Computed values

Crystal, Symmetry, Method, Volume [Å³/atom], lab value
LiBO2, P21/c, r²SCAN+rVV10, 8.9, volume = 9.26 Å³/atom (diffraction)
RbAgThF6, P-6, DFT (r2SCAN), 16.4, -
CuBe2GaS4, I-4, DFT (r2SCAN), 16.3, -
LiAgSnS3, Cc, r²SCAN+rVV10, 22.7, -
TlCuPdSe5, P21/m, DFT (r2SCAN), 24.7, -
AgPbO2, R-3m, DFT (r2SCAN), 14.8, -
rhombohedral cadmium titanium oxide, -, vdW-DF3-opt2, 11.9, volume = 11.85 Å³/atom (diffraction)
Bi2SnTe4, R-3m, r²SCAN+rVV10, 34.1, -
LiSn2, P4/mmm, DFT (r2SCAN), 23.2, -
NaYI3, P6322, r²SCAN+rVV10, 37.1, -
K2MgPdF6, C2/m, rev-vdW-DF2, 15.3, -
La2Rh3, Cmce, DFT (r2SCAN), 21.3, -